Within DFT (PBE), CsCl-type CoAl is found to have a mean atomic volume of 11.7 A^3/atom.
Within DFT (PBEsol), Sr3ZnO4 in Pm-3m is found to have a mean atomic volume of 15.4 A^3/atom.
Cu4VO4 in I-4 was studied in DFT (PBEsol), where its mean atomic volume equals 11.0 A^3/atom.
Mg4CePtAg2 in R-3m (-1.5% uniaxial strain along [11-20]) was studied in PET-OMat-S (machine-learned potential), where its mean atomic volume equals 22.4 A^3/atom.
SnGePb6 in P-42m (-0.75% equibiaxial strain in (001)) was studied in DFT (PBE), where its mean atomic volume equals 40.1 A^3/atom.
GeBi4Te7 in P-3m1 (-1.5% strain applied along the [1-100] axis) was studied in rVV10, where its mean atomic volume equals 34.6 A^3/atom.
Within DFT (PBEsol), Fe3Ni3O8 in Imm2 (+0.8% strain applied along the [001] axis) (remark: doubtful) is found to have a mean atomic volume of 9.4 A^3/atom.
Measurements on Cu (Fm-3m) find a volume of 11.50 Å³/atom (diffraction). Cu in Fm-3m was studied in DFT (LDA), where its mean atomic volume equals 10.9 A^3/atom.
SnBi2Se2S in Imm2 was studied in DFT (PBE), where its mean atomic volume equals 27.5 A^3/atom.
Within DFT (PBE), MoTi2VO8 in Cmm2 is found to have a mean atomic volume of 10.8 A^3/atom.
Within DFT (PBEsol), PbSrF4 in R-3m (remark: doubtful) is found to have a mean atomic volume of 16.5 A^3/atom.
In experiments on NiSi2 (Fm-3m) at ambient pressure, the volume is 13.17 Å³/atom (diffraction). Within PET-MAD-S 1.6 (machine-learned potential), CaF2-type NiSi2 (pressure: 4 GPa) is found to have a mean atomic volume of 12.6 A^3/atom.
Within DFT (PBE), Na3ScAs2 in Cmmm (pressure: 4 GPa) is found to have a mean atomic volume of 26.8 A^3/atom.
TiWRu2 in P4/mmm was studied in DFT (PBE), where its mean atomic volume equals 14.7 A^3/atom.
HfTi2NbSi4 in Pmmm (+2.4% biaxial strain in the (001) plane) was studied in DFT (r2SCAN), where its mean atomic volume equals 15.9 A^3/atom.
Within DFT (PBEsol), HfZr3O8 in P4/mmm is found to have a mean atomic volume of 10.8 A^3/atom.